Calculated properties

MS-B86bl gives Al3Ni4Nb2Ge3 (I4/mmm, No. 139) a cell volume per atom of 13.5 A^3/atom.

PET-MAD-S 1.6 (machine-learned potential) gives gallium orthoniobate (C2/m, No. 12) (+1.5% (010) biaxial strain) a cell volume per atom of 12.7 A^3/atom. As measured, unstrained GaNbO4 (C2) has a volume of 12.59 Å³/atom (diffraction).